Calculated properties

PET-OMAD-S (machine-learned potential) gives a neutral selenium monovacancy in CdHg3SeTe3 [Amm2, No. 38] (32-atom cell, from the pure elements) a formation energy E_f of 1.91 eV.
PBEsol predicts that a neutral tantalum monovacancy in TaNi6Ga [P4/mmm, No. 123] (32-atom cell, from the pure elements) has a formation energy E_f of 3.96 eV.
r2SCANh predicts that BaBi2O4 [C2/m, No. 12] has a calculated band gap of 3.68 eV.
r2SCAN gives a neutral niobium monovacancy (site 2 of 3) in Nb10Si6C [P-31m, No. 162] (34-atom cell, from the pure elements) a formation energy E_f of 1.87 eV.
LDA (VWN) predicts that CdI2-type vanadium dibromide (remark: not the ground state) has a largest local magnetic moment (spin contribution) of 2.597 μB.
HSE06 predicts that a (100)-oriented surface of MgScHf [P4/nmm, No. 129] (6.3 Å film) has a calculated band gap of 0.00 eV.
PBEsol gives a neutral silicon monovacancy (site 3 of 3) in Ca2Pt3ZnSi4 [P-4m2, No. 115] (40-atom cell) an electronic DOS in a window of about ±0.4 eV centered on the Fermi energy of 0.386 states/eV per atom.
HSE06 gives substitutional platinum on the nickel site in Mg2Ni3B [R-3m, No. 166] (1 in 12) an electronic DOS in a window of about ±0.4 eV centered on the Fermi energy of 0.287 states/eV per atom.
r2SCAN+SOC gives substitutional tin on the silicon site in CaPtSi [P2_13, No. 198] (1 in 16) an electronic DOS in a window of about ±0.4 eV centered on the Fermi energy of 0.271 states/eV per atom.
r2SCAN gives the (11-20) surface of Fe2CoNi3 [P-3m1] (4.9 Å film) an electron work function of 4.32 eV.
r2SCAN+D3(BJ)-ATM predicts that a 2D slab of InGaSSe [P3m1, No. 156] (2 layers) has an effective mass of electrons of 0.20 m_0.
rVV10 predicts that substitutional molybdenum on the copper site in copper(II) metasilicate [Pmma, No. 51] (1 in 6) (remark: not the ground state) has an energy of substitution of 0.29 eV.
r2SCAN predicts that Mg2YPd [Cmcm, No. 63] has an electronic DOS in a window of about ±0.2 eV centered on the Fermi energy of 0.531 states/eV per atom.
PBEsol gives a (110)-oriented surface of Y4RuPt3 [P4/mmm, No. 123] (12.1 Å film) an electronic DOS in a window of about ±0.2 eV centered on the Fermi energy of 0.598 states/eV per atom.
SG4 gives a neutral Ti interstitial in HfTiN [P3m1] (27-atom cell, from the pure elements) (remark: doubtful: it includes the strain energy of another functional's geometry) a formation energy E_f of 3.44 eV.
r2SCAN gives Nb4W5 [I4/mmm] an atomic volume of 16.7 Å³ per atom.
PET-OMAD-S (machine-learned potential) predicts that Mg substituting for Ag in MoPd9Ag2 [P4/mmm] (1 in 4) has an energy of substitution of -1.84 eV.
LDA (VWN) gives Zr2Sn3Se10 [C2/m, No. 12] an effective mass of electrons of 0.72 m_0.
MACE-MPA-0 (machine-learned potential) predicts that SrCl4 [P-1, No. 2] has a softest optical mode frequency at q = 0 (negative if unstable) of 34.85 cm^-1.
HSEsol gives tetragonal iron hemiboride a net magnetic moment of the simulation cell (spin only) of 40.73 μB and a largest local magnetic moment (spin contribution) of 2.800 μB. In the lab, Fe2B (I4/mcm) shows an ordered moment of 1.9 μB (tetragonal CuAl2-type, for Fe).
PBEsol+SOC predicts that a neutral arsenic monovacancy (next to 4 As, 4 Nb and 1 Ti) in TiNbSi2As2 [P4mm, No. 99] (24-atom cell, from the pure elements) has a formation energy E_f of 3.21 eV.
HLE17 predicts that BeZnTe2 [P3m1] has a direction-averaged hole mass m_h (harmonic mean) of 0.389 m_0.
HISS gives a neutral copper monovacancy (site 4 of 5) in LaCu10In [Pmmm, No. 47] (24-atom cell) an electronic DOS in a window of about ±0.4 eV centered on the Fermi energy of 0.305 states/eV per atom.
LDA predicts that a (0001)-oriented surface of BaPb3 [R-3m, No. 166] (14.3 Å film) has an electron work function of 3.54 eV.
vdW-DF2 gives substitutional zirconium on the zinc site (site 1 of 8) in zinc monosulfide [P3m1, No. 156] (1 in 24) (remark: doubtful: the moment doesn't fit the electron count, so bands are partly filled on this k-mesh) a net magnetic moment of the simulation cell (spin only) of 1.875 μB and a largest local magnetic moment (spin contribution) of 1.044 μB.
EAM (force field) predicts that a (10-10)-oriented surface of NiCu [P6_3/mmc, No. 194] (6.4 Å film) has a specific surface energy of 2.67 J m⁻².
PET-OMat-S (machine-learned potential) predicts that a (100)-oriented surface of Sc2Co2Zn [Immm, No. 71] (11.8 Å film) has a specific surface energy of 1.52 J m⁻².
PBEsol predicts that a (010)-oriented surface of NiCu2Al2 [Cm, No. 8] (7.1 Å film) has an electron work function of 4.51 eV.
r2SCAN gives Y2ScTe2 [P4/mbm, No. 127] an a of 8.118 Å and a c lattice constant of 4.034 Å.
PBEsol predicts that Fe5Mn2Ni5 [C2/m, No. 12] (remark: doubtful) has an atomic volume of 10.6 Å³ per atom.
WC gives Ti3S [Cmcm, No. 63] an electronic DOS in a window of about ±0.2 eV centered on the Fermi energy of 0.772 states/eV per atom.
SevenNet-l3i5 (machine-learned potential) gives RhCo2Ni [I4/mmm, No. 139] a compression modulus of 243 GPa.